First-principles data

When a neutral O(i) center in NaAuO2 in Cmcm, #63 (48-atom cell, μ_i = μ_i(pure element)) is calculated with optB88-vdW (remark: doubtful: it includes the strain energy of another functional's geometry), the energy of formation is 0.73 eV. We ran PET-OMat-S+D3(BJ) (machine-learned potential) on a Sn(In) center in InAl4P5 in I-4m2, #119 (on 1 of 5 sublattice sites) and found that its ΔE_sub is 0.41 eV. When the (001) face of ScW in P4/nmm, #129 (slab thickness = 7.5 Å) is calculated with SOGGA, the D(E) averaged from about 0.2 eV below to about 0.2 eV above E_F is 0.821 states/eV per atom. When the (100) face of CsNaPtAs2 in Cmcm, #63 (slab thickness = 10.2 Å) is calculated with r²SCAN+D3(BJ), the calculated direct gap E_g,dir is 0.475 eV. When MgZrPtAg in F-43m is calculated with r²SCAN+SOC (remark: doubtful: it includes the strain energy of another functional's geometry), the E_form is -0.60 eV per atom. We ran r2SCAN on a neutral Ir vacancy in Fe7Ir in I4/mmm (32-atom cell) and found that its D(E) averaged from about 0.4 eV below to about 0.4 eV above E_F is 0.686 states/eV per atom, its spin polarization P close to the Fermi level is -53.70 %, its total spin magnetic moment of the cell is 79.65 Bohr magnetons and its maximum spin magnetic moment on a single atom is 2.981 Bohr magnetons. Measurements on KTaO3 (perovskite, Pm-3m) find a formation enthalpy of -1408 kJ/mol (powder, calorimetry). When KTaO3 in R-3, #148 is calculated with PBEsol, the E_form is -2.70 eV per atom. We ran HSE06 on a neutral Vac(Li) center in LiMgCl2Br in P2_1/m, #11 (30-atom supercell) and found that its total spin magnetic moment of the cell is 1 Bohr magnetons. When the (001) face of MgSc6Ir5 in Immm, #71 (slab thickness = 20.6 Å) is calculated with r2SCAN, the D(E) averaged from about 0.2 eV below to about 0.2 eV above E_F is 0.521 states/eV per atom. When Ni substituting for Ir in A15 V3Ir in Pm-3n (1 in 8) is calculated with HSE06, the D(E) averaged from about 0.4 eV below to about 0.4 eV above E_F is 0.475 states/eV per atom. When a Hf(Ru) center in B2 VRu (6.25% Hf substitution) is calculated with PBEsol, the D(E) averaged from about 0.4 eV below to about 0.4 eV above E_F is 1.431 states/eV per atom. When HfNbS2Te2 in P2/m, #10 is calculated with r2SCAN, the D(E) averaged from about 0.2 eV below to about 0.2 eV above E_F is 0.517 states/eV per atom.